Computed values

AsPTa2 (Imm2) / DFT (PBE) / volume: 17 Å³/atom
Ge3Pd4Pt2 (Amm2) / DFT (r2SCAN) / volume: 15 Å³/atom
palladium diphosphide (C2/c) / PET-OMAD-S+D3(BJ) (machine-learned potential) / volume: 16 Å³/atom
AlAs3In2 (I-4m2) / DFT (r2SCAN) / volume: 26 Å³/atom
WMoSe4 (C2/m) / PBE+D3(BJ) / volume: 20 Å³/atom
Ag4Cu2GaSn (Amm2) / r²SCAN+rVV10 / volume: 16 Å³/atom
α-SnS (Pnma) / optB88-vdW / volume: 27 Å³/atom; vs experimental value: volume 24.19 Å³/atom (diffraction)
In4SbAs3 (P-43m) / PET-OMAD-S (machine-learned potential) / volume: 30 Å³/atom
alpha-Sn (Fd-3m) / DFT (PBE) / volume: 37 Å³/atom; vs experimental value: volume 34.19 Å³/atom (diffraction)
Li2O6Si2Zn (P2) / RPBE (remark: doubtful) / volume: 13 Å³/atom
TaW3 (Fm-3m) / PET-OMat-S (machine-learned potential) / volume: 17 Å³/atom
Fe6Ge6Zr (P6/mmm) / DFT (PBEsol) / volume: 13 Å³/atom; vs experimental value: volume 13.59 Å³/atom (diffraction)
O8SbTaY2 (P2) / MACE-MPA-0+D3(BJ) (machine-learned potential) / volume: 13 Å³/atom
Ge3Si (R3m) / DFT-LDA / volume: 22 Å³/atom
fcc nickel / DFT (r2SCAN) / volume: 11 Å³/atom; vs experimental value: volume 10.94 Å³/atom (diffraction)
BC8 carbon / DFT (r2SCAN) / volume: 6 Å³/atom; vs experimental value: C (Fd-3m): volume 5.67 Å³/atom (293 K, diffraction)
Ga3AlAs4 (Cm) / DFT (PBE) / volume: 24 Å³/atom
GeMg6SiSn (Imm2) / PET-OMat-S (machine-learned potential) / volume: 23 Å³/atom
AsIn4P3 (P-43m) / DFT-LDA / volume: 26 Å³/atom
STeW (Cm) / PBE+D3(BJ) / volume: 21 Å³/atom
VNbO5 (P2/m) / DFT (PBEsol) / volume: 16 Å³/atom
half-Heusler NiSbY / r²SCAN+rVV10 / volume: 21 Å³/atom; vs experimental value: volume 20.96 Å³/atom (diffraction)
SnGe2SiO8 (P2) / SevenNet-l3i5 (machine-learned potential) / volume: 10 Å³/atom
CoHfNiSi2 (C2/m) / DFT-LDA / volume: 13 Å³/atom